We ran HLE17 on Cu2InAlO4 [P2/m] (remark: doubtful) and found that its harmonic mean of the directional hole effective masses is 1.685 m₀.

We ran optB88-vdW on MgAg$_{3}$ [Pmmm, orthorhombic] (remark: doubtful: it includes the strain energy of another functional's geometry) and found that its E$_{form}$ is -0.14 eV atom⁻¹.

When NaBVO$_{4}$ [I-4, tetragonal] is calculated with r2SCAN+D3(BJ), the theoretical band gap E$_{g}$ is 0.61 eV.

When V3Mn2Co [P4/mmm] is calculated with PBEsol+SOC, the net magnetization is 0.26 Bohr magnetons per atom.

When rock-salt CaTe [Fm-3m, cubic] (under biaxial strain of -3.6% in the (001) plane, other dimensions fixed) is calculated with PBEsol0, the theoretical band gap E$_{g}$ is 2.59 eV. Experimentally, unstrained CaTe (Fm-3m) has an optical gap of 4.1 eV.

When MgBeZn$_{2}$S$_{4}$ [R3m, rhombohedral] is calculated with PET-OMAD-S (machine-learned potential), the frequency of the lowest Γ-point optical mode (negative values denote imaginary frequencies) is 57.62 cm-1.

We ran DD-RSH-CAM on Cs$_{2}$Na$_{2}$OI$_{2}$ [I4/mmm, tetragonal] and found that its theoretical band gap E$_{g}$ is 4.51 eV.

We ran HSE06+D3(BJ) on AgAuCl4 [C2/c] (remark: without LO-TO splitting) and found that its highest Γ-point phonon frequency is 366 cm-1.

We ran r2SCAN meta-GGA on BaMnFeP$_{2}$ [I-4m2, tetragonal] (remark: doubtful: the cells may be in different spin or electronic states, so their differences needn't come from the stated change) and found that its lattice parameter a is 3.969 Å, its unit-cell edge length c is 12.80 Å, its crystal density is 5.108 g/cm³, its nearest-neighbor distance averaged over all atoms is 2.569 Å and its mean Fe–neighbor distance (4 nearest neighbors) is 2.361 Å.

When NaAu$_{3}$SnTe$_{4}$ [P-43m, cubic] is calculated with DFT (PBEsol), the E$_{form}$ is 0.03 eV atom⁻¹.

We ran r2SCAN meta-GGA on LaZrCo$_{2}$Si$_{2}$ [P-3m1, trigonal] (under biaxial strain of -3% in the (0001) plane, other dimensions fixed) (remark: doubtful: two programs disagree under PBEsol) and found that its d$_{min}$(Zr–first shell) is 2.611 Å.

When In$_{3}$PSb$_{2}$ [P3m1, trigonal] is calculated with DFT-LDA, the V/N is 30.6 Å3/atom.

When Cd$_{3}$HgZn$_{2}$Te$_{6}$ [Cm, monoclinic] is calculated with PET-OMat-S (machine-learned potential), the E$_{form}$ is -0.41 eV atom⁻¹.

When Ti3MoIn2 [P4/mmm] is calculated with PET-MAD-S 1.6 (machine-learned potential), the frequency of the lowest Γ-point optical mode (negative values denote imaginary frequencies) is 72.56 cm-1.

When Nb$_{4}$Co$_{5}$Ir$_{3}$ [P2/m, monoclinic] is calculated with HSE06 hybrid DFT, the net magnetization is 0.89 Bohr magnetons per atom.

When Au2InGaS4 [I-4] is calculated with optB88-vdW, the V/N is 23.5 Å3/atom.

When Ba$_{2}$HfS$_{4}$ [I4/mmm, tetragonal] (-1.5% biaxial strain parallel to (001)) is calculated with HISS+SOC, the theoretical E$_{g}$^dir is 2.090 eV.

When AuSbSn [F-43m] is calculated with PET-OMAD-S (machine-learned potential), the E$_{form}$ is -0.06 eV atom⁻¹.

We ran DFT (PBEsol) on Hf$_{2}$PdSi$_{2}$ [Immm, orthorhombic] (at 4.5 GPa) (remark: without LO-TO splitting) and found that its highest Γ-point phonon frequency is 485 cm-1.

We ran HSE06 hybrid DFT on Ba$_{2}$SrS$_{3}$ [Immm, orthorhombic] (remark: doubtful: it includes the strain energy of another functional's geometry) and found that its E$_{form}$ is -2.28 eV atom⁻¹.

We ran PET-OMat-S (machine-learned potential) on Y$_{3}$Fe$_{2}$Mg [P4/mmm, tetragonal] (remark: without LO-TO splitting) and found that its highest Γ-point phonon frequency is 211 cm-1.

When SrCoRuGe$_{2}$ [I-4m2, tetragonal] is calculated with MACE-MPA-0 (machine-learned potential), the frequency of the lowest Γ-point optical mode (negative values denote imaginary frequencies) is 111.0 cm-1.

We ran r2SCAN meta-GGA on CuZnHgBSe$_{4}$ [I-4, tetragonal] and found that its theoretical E$_{g}$^dir is 0.521 eV.

We ran MACE-MPA-0 (machine-learned potential) on Sb2S3 [P21/m] (remark: doubtful: it relaxed to a cell whose proportions differ from the given one's by over 8%) and found that its V/N is 27.9 Å3/atom. In experiments on Sb2S3 (Pnma), the volume is 24.37 Å³/atom (diffraction).

When Ag$_{3}$InGa$_{2}$Te$_{6}$ [C2, monoclinic] is calculated with r2SCAN+D3(BJ)-ATM, the V/N is 31.3 Å3/atom.

When In$_{4}$NAs$_{3}$ [Pmm2, orthorhombic] is calculated with r2SCAN meta-GGA, the DOS within ~0.2 eV of E$_{F}$ is 0.030 states/eV per atom.

When Ge7Si5C2 [R3m] is calculated with HISS, the V/N is 18.3 Å3/atom.

When B$_{4}$PAs$_{2}$Sb [Pmm2, orthorhombic] is calculated with rev-vdW-DF2, the theoretical E$_{g}$^dir is 0.828 eV.

When YGe3 [Cmcm] is calculated with HISS (remark: without LO-TO splitting), the highest Γ-point phonon frequency is 265 cm-1.

We ran r2SCAN meta-GGA on Rb$_{2}$LiAsF$_{6}$ [Fm-3m, cubic] and found that its crystal density is 4.177 g/cm³, its nearest-neighbor distance averaged over all atoms is 2.248 Å, its lattice parameter a is 8.355 Å and its mean distance between the lithium site and the 6 closest atoms is 2.111 Å.

When CuPO$_{2}$ [I-42d, tetragonal] (with the lattice vectors of CuBO$_{2}$) is calculated with MACE-MPA-0 (machine-learned potential), the frequency of the lowest Γ-point optical mode (negative values denote imaginary frequencies) is -534.9 cm-1.

We ran PBEsol0 on MgAu$_{2}$S$_{4}$ [I4$_{1}$/a, tetragonal] and found that its V/N is 18.7 Å3/atom.